Simulation summary

LiBaAs in P63/mmc
functional: GGA-PBEsol
hole mass (harmonic mean over directions): 0.194 m_e
shear modulus (Hill average): 29.05 GPa
Young's modulus (Hill average): 69.86 GPa
elastic constant C11: 82.46 GPa
elastic constant C12: 16.91 GPa

dibarium nitride in R-3m, ε_biax = -1.2% in the (0001) plane
functional: r2SCAN+D4
density of states within about 0.2 eV of the Fermi level: 0.539 states/eV per atom
mean Fermi velocity: 3.066 10⁵ m/s

chalcopyrite LiGaTe2 in I-42d, at 0.5 GPa
functional: optB88-vdW
hole mass (harmonic mean over directions): 0.315 m_e

fcc gold, ε_biax = -1% in the (001) plane
functional: PET-OMat-S (machine-learned potential)
volume: 17.9 Å³ per atom
observed: unstrained Au (Fm-3m): volume 16.88 Å³/atom (293 K, diffraction)

SrAg2Si2 in I4/mmm
functional: GGA-PBEsol
lattice constant a: 4.340 Å
lattice constant c: 10.38 Å
density: 6.107 g/cm³
mean distance to the nearest neighbour: 2.630 Å
observed: a = 4.38, c = 10.48 Å (ThCr2Si2 type, X-ray diffraction), density 5.94 g/cm³ (ThCr2Si2 type, X-ray density, X-ray diffraction)

GaBAsSb in R3m
functional: r²SCAN
volume: 20.5 Å³ per atom

ferroelectric sodium nitrite, ε_biax = +1% in the (010) plane
functional: r²SCAN
energy relative to the unstrained cell: 0.145 meV/atom
mean in-plane stress, positive in tension: 0.547 GPa

SrAlGeH in P3m1
functional: GGA-PBE
hole mass (harmonic mean over directions): 0.227 m_e